First-principles data

## ordered AlP₀.₅As₀.₅ in Pmm2
PW91 results
energy relative to the P4̄m2 ordering with 22% unlike pairs: 0.489 meV atom⁻¹

## Na₂Mn₃VO₈ in R3̄m, at p = 8 GPa
GGA-PBEsol results
electronic density of states near the Fermi level (within about 0.4 eV): 0.501 states/eV per atom
electron spin polarization in an energy window around EF: -0.77 %
maximum spin magnetic moment on a single atom: 2.561 μ_B

## Sc₂O₃ (scandium(III) oxide) in Pna2₁
r²SCAN results
calculated direct band gap: 4.797 eV
experiment: Sc2O3 (Ia-3): band gap = 6.0 eV (approximate)

## Si₂GeC in P6₃mc
GGA-PBE results
lattice parameter a: 3.477 Å
c: 11.92 Å
mass per unit volume: 3.748 g/cm³
average nearest-neighbor distance: 2.055 Å
distance from germanium to the closest atom in its first coordination shell: 2.293 Å
longest Ge–neighbour distance in the first coordination sphere: 2.400 Å

## rock salt sodium bromide
r²SCAN+D4 results
cell volume per atom: 26 Å3/atom
experiment: volume = 26.65 Å³/atom (305 K, diffraction)

## TiW₇ in P2/m
LAK results
electronic density of states near the Fermi level (within about 0.2 eV): 0.432 states/eV per atom

## ScTaPb₂ in Amm2
PW91 results
remark: doubtful: it includes the strain energy of another functional's geometry
formation energy from the elements: 0.2 eV/atom

## YScGa4N6 in Cm
GGA-PBEsol results
CBM effective mass: 0.47 m_e

## Rb₂PdC₂ in P3̄m1
r²SCAN results
cell volume per atom: 27 Å3/atom
experiment: volume = 26.30 Å³/atom (diffraction)

## CoNiSi₂ in Pmn2₁, -1% isotropic strain within the (100) plane
GGA-PBEsol results
electronic density of states near the Fermi level (within about 0.2 eV): 0.346 states/eV per atom

## InGaPAs in R3m, +0.5% isotropic strain within the (0001) plane
PET-OMat-S (machine-learned potential) results
energy difference ΔE with respect to the unstrained lattice: 0.499 meV atom⁻¹
mean in-plane stress σ∥ (positive = tensile): 0.614 GPa

## ZrSiO₄ (zirconium orthosilicate) in F4̄3m
GGA-PBE results
lattice parameter a: 8.293 Å
mass per unit volume: 2.135 g/cm³
average nearest-neighbor distance: 1.689 Å
experiment: ZrSiO4 (zircon, I41/amd): density = 4.68 g/cm³ (theoretical density)

## AgCu₃O₂ in R3̄m, at p = 8 GPa
GGA-PBEsol results
remark: doubtful
static relative permittivity: 12

## CdZnTe2 in I-42d
GGA-PBEsol results
S-wave velocity of the polycrystalline material: 1.793 km/s
Debye temperature (elastic): 191.1 K

## rock salt titanium mononitride in Fm3̄m
GGA-PBE results
electronic density of states near the Fermi level (within about 0.2 eV): 0.426 states/eV per atom
⟨vF⟩: 6.998 10⁵ m/s
isotropically averaged Drude plasma energy: 7.654 eV
ρ × λ (directional average): 6.059 10⁻¹⁶ Ω m²
experiment: plasma energy = 7 eV

## NaSbOSe in R3m
WC results
remark: without LO-TO splitting
highest-frequency Γ mode without LO–TO splitting: 289 cm⁻¹

## AlTaO₄ (aluminium tantalate) in C2/c
WC results
remark: doubtful: it includes the strain energy of another functional's geometry
formation energy from the elements: -3.0 eV/atom

## GeAs₂S₂Te₂ in Cm, cell parameters taken from GeSb₂S₂Te₂
HSE results
calculated band gap: 0.4 eV

## Hg5S3SeTe in R3m, -4.5% biaxial strain in the (0001) plane, other dimensions held
Stillinger-Weber (force field) results
energy difference ΔE with respect to the unstrained lattice: 49.97 meV atom⁻¹
mean in-plane stress σ∥ (positive = tensile): -7.372 GPa

## AuCuI₂ in R3m
PET-OMat-S (machine-learned potential) results
cell volume per atom: 31 Å3/atom

## rock salt terbium mononitride, uniaxial [111] strain of +0.8%
GGA-PBEsol results
net magnetic moment μ: 3.0 μ_B/atom
experiment: unstrained TbN (Fm-3m): saturation moment per atom = 3.15 μB (0 K)

## InAl2B2N5 in R3m
GGA-PBEsol results
remark: without LO-TO splitting
highest-frequency Γ mode without LO–TO splitting: 1173 cm⁻¹

## Cd4S3Te in P3m1, -2.4% biaxial strain in the (0001) plane
DFT-LDA results
cell volume per atom: 25 Å3/atom

## NbTiN2 in P4/mmm, +2% biaxial strain in the (100) plane, other dimensions held
GGA-PBEsol results
electronic density of states near the Fermi level (within about 0.2 eV): 0.467 states/eV per atom
⟨vF⟩: 7.723 10⁵ m/s
energy difference ΔE with respect to the unstrained lattice: 16.55 meV atom⁻¹
mean in-plane stress σ∥ (positive = tensile): 13.71 GPa